Computed values

In the lab, HgGa2S4 (I-4) shows a band gap of 2.84 eV (single crystal, photoelectric measurements). We ran G0W0@HSE06 on defect chalcopyrite HgGa2S4 in I-4 (structure from r2SCAN relaxation) and found that its calculated band gap is 3.21 eV.
When monoclinic Tl2CeP2S7 in P2_1/c (geometry: r2SCAN-rVV10) is calculated with r2SCAN0, the calculated band gap is 4.05 eV.
In experiments on CoTa2O6 (P42/mnm), the optical gap is 3.22 eV (taking the gap as direct, at an unstated temperature, by diffuse reflectance, on a powder). We ran r2SCAN+rVV10 on trirutile CoTa2O6 and found that its calculated band gap is 1.69 eV.
We ran HSE06, corrected for spin-orbit coupling on cubic Rb2SnBr6 and found that its calculated band gap is 2.45 eV.
When orthorhombic GdScO3 is calculated with r2SCAN0, the calculated band gap is 7.41 eV.
When BaAg2SnS4 (I222) is measured, the band gap is 1.88 eV (orthorhombic, single crystal). We ran DD-r2SCANH with spin-orbit coupling on orthorhombic BaAg2SnS4 in I222 (structure from r2SCAN relaxation) and found that its calculated band gap is 1.80 eV.
When monoclinic KBaB5O9 in P2_1/c is calculated with RPBE, the calculated band gap is 4.99 eV.
We ran PBEsol on corundum-type Co4Nb2O9 and found that its calculated band gap is 0.00 eV.
We ran an optimally tuned hybrid with spin-orbit coupling on tetragonal scheelite BiVO4 (structure from r2SCAN relaxation) and found that its calculated band gap is 3.18 eV.
Experiment gives Ga2Se3 (Cc) a band gap of 1.98 eV (β, 300 K, electrical). We ran DD-RSH-CAM with spin-orbit coupling on beta-Ga2Se3 (structure from r2SCAN relaxation) and found that its calculated band gap is 2.46 eV.
When Rb2TeI6 (P4/mnc) is measured, the optical gap is 1.43 eV (optical). When cubic Rb2TeI6 in Fm-3m (geometry: r2SCAN-rVV10) is calculated with G0W0@r2SCAN, the calculated band gap is 2.15 eV.
As measured, Tl6SeI4 (P4/mnc) has a band gap of 1.86 eV (single crystal, indirect). We ran HSE06 with spin-orbit coupling on tetragonal Tl6SeI4 in P4/mnc (geometry: r2SCAN-rVV10) and found that its calculated band gap is 1.66 eV.
As measured, SrGeO3 (Pm-3m) has a band gap of 2.7 eV (cubic perovskite). We ran r²SCAN on cubic perovskite SrGeO3 and found that its calculated band gap is 0.87 eV.
When trigonal Mn4Nb2O9 in P-3c1 is calculated with BLYP, the calculated band gap is 1.41 eV.
Measurements on Hg3AsS4Cl (P63mc) find an optical gap of 2.41 eV (taken as an indirect gap, at room temperature, from a Tauc plot of absorption, on a single crystal). When Hg3AsS4Cl in P63mc (on the r2SCAN structure) is calculated with G0W0@r2SCAN, the calculated band gap is 2.60 eV.
Measurements on AlP (F-43m) find a band gap of 2.5 eV (0 K). When zinc-blende AlP in F-43m (on the r2SCAN structure) is calculated with G0W0@PBE, the calculated band gap is 2.46 eV.
We ran HSE06 on scheelite CaWO4 and found that its calculated band gap is 5.83 eV.
Measurements on B4C (R-3m) find a band gap of 2.09 eV (boron carbide, exact stoichiometry not stated; later revised value). When rhombohedral B4C is calculated with LAK, the calculated band gap is 1.94 eV.
When Na3MoO4Cl in P4/nmm is calculated with rVV10, the calculated band gap is 4.14 eV.
We ran HSE06 on Cu2SnS3 in Cc and found that its calculated band gap is 0.77 eV.
Measurements on MnP4 (monoclinic 8-layer (8L), C2/c) find a band gap of 0.28 eV (single crystal, thermal gap, twice the resistivity activation energy, resistivity vs temperature). When 2-MnP4 (structure from r2SCAN relaxation) is calculated with PBE0, the calculated band gap is 2.24 eV.
Experimentally, K2EuSiSe5 (P21/c) has a band gap of 2.0 eV (monoclinic). We ran HSEsol on monoclinic K2EuSiSe5 in P2_1/c and found that its calculated band gap is 2.11 eV.
When AuSe (C2/m) is measured, the band gap is 0.6 eV (α, bulk). We ran PBE0 on monoclinic AuSe in C2/m and found that its calculated band gap is 1.56 eV.
Experimentally, YPO4 (I41/amd) has an optical gap of 8.55 eV (powder, 7 K, exciton peak in VUV luminescence excitation spectrum). We ran PBE0 on xenotime YPO4 in I4_1/amd (structure from r2SCAN relaxation) and found that its calculated band gap is 8.60 eV.
When antifluorite Na2Se in Fm-3m is calculated with RPBE, the calculated band gap is 2.09 eV.
Experimentally, AgFeSe2 (I-42d) has a band gap of 0.23 eV (chalcopyrite). We ran r2SCANh on chalcopyrite AgFeSe2 in I-42d and found that its calculated band gap is 1.53 eV.
When LiSrBO3 (P21/c) is measured, the optical gap is 5.81 eV (powder, sol-gel phosphor host, Gd-doped samples studied, diffuse reflectance). We ran G0W0@HSE06 on LiSrBO3 in P21/c (on the r2SCAN structure) and found that its calculated band gap is 7.99 eV.
When portlandite (Ca(OH)2) is calculated with HSEsol, the calculated band gap is 5.97 eV.
Experiment gives Rb3Sb2Br9 (P-3m1) an optical gap of 2.48 eV (at an unstated temperature). When trigonal Rb3Sb2Br9 in P-3m1 is calculated with HSEsol, the calculated band gap is 2.29 eV.
We ran PBEsol on orthorhombic Na3VB6O13 in P2_12_12_1 and found that its calculated band gap is 3.50 eV.
As measured, La3CuGeSe7 (P63) has a band gap of 2.0 eV (hexagonal, approximate value). When La3CuGeSe7 in P63 is calculated with B3LYP, the calculated band gap is 2.56 eV.
We ran LAK on defect chalcopyrite ZnGa2S4 and found that its calculated band gap is 3.19 eV.